First-principles data

When the (10-11) Th2NiP2 surface (space group P63/mmc) (non-spin-polarized) is calculated with r2SCAN, the surface energy is 1.5 J/m².
When Li2CuGe (space group F-43m) is calculated with r2SCAN+rVV10, the computed band gap is 0.0 eV.
When Bi2Ga4S9 (space group P21/m) is calculated with r2SCAN+rVV10, the shear modulus is 21 GPa and the Young's modulus is 54 GPa.
We ran HSE06+D3 on LiCl (space group P63mc) and found that its computed band gap is 7.6 eV. In experiments on LiCl (Fm-3m), the band gap is 9.4 eV.
When BaSrGdBiO6 (space group P-1) is calculated with r2SCAN, the density is 7.27 g/cm³, the energy above competing phases is 13 meV/atom and the cohesive energy is 5.33 eV/atom.
When Ag2HgGeTeSe3 (space group Cm) is calculated with r2SCAN+rVV10, the formation energy is -0.2 eV per atom.
We ran RPBE on the (1 1 1) fcc iron surface and found that its adsorption energy of H by RPBE is -0.593 eV.
We ran r2SCANh on CuBe7Sn8As16 (space group I-4) and found that its magnetic moment is 0.0 μB per atom.
When Zn4Te3Se (space group Pmm2) is calculated with r2SCAN+rVV10, the bulk modulus is 55 GPa.
When CsNi2In9 (space group P6/mmm) is calculated with r2SCAN+rVV10, the shear modulus is 28 GPa and the Young's modulus is 72 GPa.
When ordered AgInTe0.5Se1.5 (space group C2) is calculated with HSE06+D3, the computed least direct gap is 1.01 eV, the computed band gap with spin-orbit coupling is 0.91 eV, the density is 5.96 g/cm³ and the energy above competing phases is 16 meV/atom.
When Mg4Al (space group C2/m) is calculated with r2SCAN+rVV10, the magnetic moment is 0.0 μB per atom.
When AgZnGaTe3 (space group Cm) is calculated with an optimally tuned hybrid (PBE-based), the tuned share of exact exchange at short range is 29.8 % and the spread of the Wannier function that it's tuned on is 3.25 Å².
When TiWC2 (space group R-3m) is calculated with r2SCAN, the volume is 10 Å³ per atom.
When RbCu2I3 (space group Cmcm) is calculated with r2SCAN+rVV10, the magnetic moment is 0.0 μB per atom.
We ran r2SCAN on ThNi2Sn2 (space group P4/nmm) and found that its volume is 20 Å³ per atom.
When Ag16Hg8CrSi7O32 (space group P1) is calculated with r2SCAN, the formation energy is -1.2 eV per atom.
We ran HSE06 on Nb8Mo7SbO32 (space group Fmm2) (remark: the magnetic order is undecided) and found that its largest atomic moment is 1.64 μB and its lead of parallel spins over the best other order is -177 meV per magnetic atom.
We ran r2SCAN on the (11-20) ordered Mg0.5Zn0.5Te0.5Se0.5 surface (space group R3m) (remark: on (11−20), next to Te and Zn) and found that its barrier to splitting adsorbed H2 in r2SCAN is 1.40 eV, its barrier to splitting gaseous H2 in r2SCAN is 1.277 eV, its energy of H2's fragments side by side in r2SCAN is 1.17 eV and its transition-state energy for splitting H2 in r2SCAN is 1.28 eV.
We ran r2SCAN on MnNi3Ge2 (space group P21/m) and found that its shear modulus is 38 GPa and its Young's modulus is 104 GPa.
When Mg2InAsN4 (space group Pmn21) is calculated with r2SCAN, the shear modulus is 74 GPa and the Young's modulus is 190 GPa.
We ran r2SCAN on Nb2Ge (space group I4/mcm) and found that its shear modulus is 94 GPa and its Young's modulus is 242 GPa.
We ran r2SCAN on HfNbNi6 (space group P-6m2) and found that its bulk modulus is 216 GPa.
When the (0 1 1) Ni8GaAs2 surface (space group Immm) (non-spin-polarized) is calculated with PBEsol, the work function is 4.7 eV.